First-principles data

PbCd₃Se₂S₂ (C2) by r²SCAN => crystallographic density Dx 5.509 g/cm³, nearest-neighbor distance averaged over all atoms 2.610 Å, lattice parameter a 13.49 Å, length of lattice vector b 5.874 Å, lattice parameter c 6.300 Å, angle between the a and c axes of the conventional cell 112.2 °
Ni₆AgSb (P-6m2), on the lattice of Ni6InSb by r²SCAN => nearest-neighbor distance averaged over all atoms 2.523 Å, Ag-site bond length averaged over the 12 nearest neighbours 2.630 Å
Al₄AsBi₃ (R3m) by optPBE-vdW => mean atomic volume 30.9 Å³ per atom
SrGe₂S₃ (P-3m1) by PET-OMat-S (machine-learned potential) => lowest optical phonon frequency at Γ (imaginary shown as negative) -82.34 cm-1
TaGaSeCl₄ (C2) by rVV10 (remark: without LO-TO splitting) => highest Γ-point phonon frequency 346 cm-1
ordered Zn₀.₂Cd₀.₈Se (I-4) by HSEsol => calculated Eg (direct) 1.462 eV
MoNi5 (Cmmm), at 8 GPa by GGA-PBEsol => mean atomic volume 10.8 Å³ per atom
berndtite (SnS₂) (P-3m1) by HSE06+D3 => lattice parameter a 3.648 Å, lattice parameter c 6.079 Å, crystallographic density Dx 4.332 g/cm³, nearest-neighbor distance averaged over all atoms 2.557 Å, shortest Sn–neighbor distance in the first coordination shell 2.557 Å, maximum first-shell Sn–neighbour separation r_max 2.557 Å; vs expt.: a = 3.646, c = 5.893 Å (trigonal layered, single crystal, single-crystal XRD), density = 4.5 g/cm³ (hexagonal)
Li₂MgZnH₆ (R3), at 3 GPa by r²SCAN => static dielectric constant ε0 12.6
Cd₂PbZnSe₄ (I-42m) by HSE => calculated bandgap energy 1.63 eV
LiZrRhPb (F-43m) by GGA-PBEsol (remark: without LO-TO splitting) => highest Γ-point phonon frequency 370 cm-1
RbNa2AuO2 (Pnnm) by r2SCAN0 => calculated bandgap energy 4.46 eV
NaRuF₆ (R-3) by GGA-PBEsol (remark: doubtful: it relaxed to a cell whose proportions differ from the given one's by over 8%) => E_form -2.09 eV/atom
Y₃CoAl₃Sn₂ (P-62m) by HSE12s => electronic DOS in a window of about ±0.2 eV centered on the Fermi energy 0.206 states/eV per atom, Hill shear modulus 61.94 GPa, Hill-averaged Young's modulus 149.3 GPa, single-crystal elastic constant C11 142.5 GPa, single-crystal elastic constant C12 48.72 GPa, single-crystal elastic constant C13 52.88 GPa
YCo₄Ga (F-43m) by SCAN => electronic DOS in a window of about ±0.2 eV centered on the Fermi energy 1.148 states/eV per atom, spin polarization P close to the Fermi level -52.59 %, largest single-site spin moment (m_max) 1.727 μ_B; vs expt.: YCo4Ga (alloy, P6/mmm): ordered moment = 0.9 μB (for Co, 293 K, neutron powder diffraction)
AlBN2 (Pmc21), +1% biaxial strain in the (001) plane by r²SCAN => maximum first-shell B–neighbour separation r_max 1.703 Å, (001) out-of-plane strain -0.531 %
NbMo₂Pt (P4/mmm) by TM => electronic DOS in a window of about ±0.2 eV centered on the Fermi energy 1.011 states/eV per atom, average Fermi velocity 5.060 10⁵ m/s
TiFe3Al2 (P4/mmm) by PET-OMat-S (machine-learned potential) => single-crystal elastic constant C44 97.32 GPa, ν_VRH 0.273, isotropic aggregate VP 6.730 km s⁻¹, transverse elastic wave velocity in the polycrystal 3.760 km s⁻¹, elastic Debye temperature θD 540.0 K
SrMgPCl (P3m1) by TPSSh => calculated bandgap energy 2.75 eV
RhZn2Al (I-4m2) by HSE => E_form -0.56 eV/atom
TaW₂MoAs₄ (Pmm2) by rev-vdW-DF2 (remark: doubtful: it includes the strain energy of another functional's geometry) => E_form -0.04 eV/atom
In2BiSbS2 (Cm) by B1WC (remark: doubtful: it includes the strain energy of another functional's geometry) => mixing energy relative to InSbS and InBiS in the C2/m structure 0.381 meV per atom
LaNbO₄ (I4₁/amd) by OFR2 => E_form -3.21 eV/atom
Co₂GaGe₂ (P-3m1) by HSE12s+SOC => mean atomic volume 13.1 Å³ per atom
CoPtGe₂Si₂ (R-3m), on the lattice of CoNiGe2Si2 by r2SCAN+rVV10 => electronic DOS in a window of about ±0.2 eV centered on the Fermi energy 0.162 states/eV per atom
AgCo₄Sn (F-43m) by optB86b-vdW => mean atomic volume 13.3 Å³ per atom
GaAlTe₃ (Cc) by GGA-PBEsol => mean atomic volume 31.0 Å³ per atom
delafossite CuGaO₂ (R-3m), +0.5% biaxial strain in the (10-10) plane by GGA-PBEsol => energy relative to the unstrained structure 0.673 meV per atom, ⟨σ∥⟩ (tension positive) 1.965 GPa
SrGeV₂O₈ (C2/m) by HSE06+BSE => binding energy Eb of the lowest-energy direct exciton 1.587 eV, E_opt (first bright exciton) 3.735 eV, RI at 589 nm (incl. excitons) 2.000
La₂PdNiSb₂ (P-6m2) by PBEsol+DMFT => largest local d moment surviving at long times in the paramagnet 0.045 μ_B, largest instantaneous d-shell magnetic moment 0.966 μ_B, ratio of the quasiparticle effective mass to the band mass 1.055
NiSi (Pmmn) by PET-MAD-S 1.6 (machine-learned potential) => lowest optical phonon frequency at Γ (imaginary shown as negative) 128.8 cm-1
MgCdZnSe₂S (C2) by GGA-PBEsol => harmonic mean of the directional hole effective masses 0.340 m₀, Hill shear modulus 18.98 GPa, Hill-averaged Young's modulus 51.28 GPa, maximum zone-centre phonon frequency ω_max of the modelled cell 338.6 cm-1, mixing energy relative to MgCdZnS₃ and MgCdZnSe₃ in the Imm2 structure 6.866 meV per atom, ν_VRH 0.351